Compound	Symmetry	Case	Method	Remark	Result	measured
Al3P2Sb	I-4m2	-	GGA-PBEsol	-	crystallographic density D_x 3.168 g/cm^3; average nearest-neighbor distance ⟨d_NN⟩ 2.437 Å; lattice constant a 4.034 Å; lattice parameter c 17.05 Å; mean Al-site bond distance (CN = 4) 2.471 Å	-
HfTa2C3	I4/mmm	-	SevenNet-l3i5 (machine-learned potential)	without LO-TO splitting	highest-frequency Γ mode without LO–TO splitting 650 cm⁻¹	-
BeCl2	P3121	-	DFT-LDA	-	average electron effective mass 0.39 m_0	-
zircon-type LuPO4	-	-	GGA-PBEsol	-	lattice constant a 6.795 Å; lattice parameter c 5.952 Å; crystallographic density D_x 6.524 g/cm^3; average nearest-neighbor distance ⟨d_NN⟩ 1.665 Å	a = 6.783, c = 5.947 Å (diffraction), density = 6.53 g/cm³
lonsdaleite Si	-	under +2.25% shear between [1-100] and [11-20]	PET-MAD-S 1.6 (machine-learned potential)	-	lowest zone-centre optic mode frequency (negative when imaginary) 119.1 cm⁻¹	-
YGa6	Pm-3m	-	DFT-LDA	-	theoretical bandgap energy 0.00 eV	-
zinc-blende InAs	F-43m	-	GGA-PBEsol	-	longitudinal wave speed c_L in a polycrystal 4.026 km s⁻¹; polycrystalline shear wave velocity 2.154 km s⁻¹; Debye temperature (elastic) 235.1 K	longitudinal speed of sound = 4.28 km/s, transverse speed of sound = 2.35 km/s, Debye temperature = 249 K (sphalerite)
MgAl7	P-6m2	-	GGA-PBE	-	density of electronic states g(E) within roughly 0.4 eV on either side of the Fermi level 0.387 states/eV per atom	-
ordered Cd0.25Zn0.75O	Cm	-	DFT-LDA	-	average electron effective mass 0.08 m_0	-
NaTl-type LiGa	-	(001) biaxial strain, ε = -3%	vdW-DF2	-	average band velocity magnitude at E_F 6.592 10⁵ m/s; strain energy per atom 3.017 meV per atom; average in-plane stress (tensile positive) -0.947 GPa	-
Cu2Al3	P-3m1	(0001) biaxial strain, ε = -1%	GGA-PBEsol	-	phonon-limited basal-plane resistivity at 300 K 6.323 micro-ohm cm; phonon-induced electrical resistivity in the c direction at 300 K 8.032 micro-ohm cm; electron-phonon coupling strength λ 0.233; 300 K electron mean free path 20.97 nm	-
zinc-blende GaP	F-43m	-0.8% biaxial strain in the (001) plane	GFN1-xTB (tight binding)	-	volume per atom 22.3 Å3/atom	unstrained GaP (F-43m): volume = 20.24 Å³/atom (diffraction)
rock-salt HfC	Fm-3m	at 4 GPa	PBE+SOC	-	volume per atom 12.3 Å3/atom	-
ScAl2N3	I-4m2	-	DFT-LDA	doubtful	orientationally averaged effective hole mass (harmonic average) 1.723 m_0	-
rock-salt NaF	Fm-3m	+1% uniaxial strain along [111]	GGA-PBE	-	theoretical direct gap E_g,dir 6.077 eV	unstrained NaF (Fm-3m): band gap = 11.5 eV (approximate)
CaMg2As2	P-3m1	at 1 GPa	GGA-PBEsol	-	lattice constant a 4.315 Å; lattice parameter c 6.987 Å; crystallographic density D_x 3.516 g/cm^3; average nearest-neighbor distance ⟨d_NN⟩ 2.707 Å; shortest As–X distance (X in the first shell) 2.627 Å; largest As–ligand distance in the first coordination shell 3.026 Å	CaMg2As2 (Al2CaSi2 type, P-3m1) at ambient pressure: a = 4.34, c = 7.13 Å (X-ray diffraction), density = 3.4 g/cm³ (X-ray density)